Simulation summary

DFT-PBEsol run on fergusonite LaNbO4 in C2/c, at 12 GPa (remark: without LO-TO splitting) finished: highest optical phonon frequency at Γ = 810 1/cm [expt.: LaNbO4 (monoclinic fergusonite, C2/c) at ambient pressure: highest zone-centre phonon = 803.4 cm⁻¹ (powder, 300 K, Raman spectroscopy)]
MACE-MPA-0 (machine-learned potential) run on epsilon-Ti2N in P42/mnm, +3.6% biaxial strain in the (001) plane, other dimensions held finished: strain energy per atom = 39.49 meV atom⁻¹, avg. in-plane stress (+ = tension) = 12.97 GPa
DFT-PBEsol run on CdPd in P-6m2 finished: (ρλ)_ab = 9.290 10⁻¹⁶ Ω m², ρ_0 × λ (∥ c) = 11.08 10⁻¹⁶ Ω m²
GFN1-xTB (tight binding) run on RuO2 in P42/mnm, +1% biaxial strain in the (001) plane finished: V/N = 10.7 Å³ per atom [expt.: unstrained RuO2 (P42/mnm): volume = 10.45 Å³/atom (diffraction)]
DFT-r2SCAN run on cubic ScN, external pressure of 1.5 GPa finished: V/N = 11.3 Å³ per atom [expt.: ScN (Fm-3m) at ambient pressure: volume = 10.94 Å³/atom (diffraction)]
DFT-r2SCAN run on InGa2P2As in P3m1 finished: V/N = 22.9 Å³ per atom
GW (G0W0 from PBE) run on alpha-CsCl in Pm-3m finished: calculated bandgap energy = 7.89 eV [expt.: band gap = 8.3 eV]
GFN1-xTB (tight binding) run on cubic BN, (110)-plane biaxial strain: -3%, cell clamped out of plane finished: m_h* (harmonic average over directions) = 0.748 m0, strain energy per atom = 36.92 meV atom⁻¹, avg. in-plane stress (+ = tension) = -35.70 GPa
r²SCAN+D4 run on rock-salt LiH finished: calculated bandgap energy = 3.65 eV
DFT-PBEsol run on CdMgSSe in #160 finished: c13 = 37.91 GPa, c33 = 85.11 GPa, c44 = 13.93 GPa, Poisson's ratio (Hill) = 0.364, aggregate compressional wave velocity V_P = 4.327 km/s, v_t (polycrystal) = 2.001 km/s
DFT-r2SCAN run on α-Ta₂C finished: (ρλ)_ab = 24.08 10⁻¹⁶ Ω m², ρ_0 × λ (∥ c) = 19.73 10⁻¹⁶ Ω m²
DFT-PBEsol run on AgAl₃ intermetallic in #187 finished: (ρλ)_ab = 7.816 10⁻¹⁶ Ω m², ρ_0 × λ (∥ c) = 7.854 10⁻¹⁶ Ω m²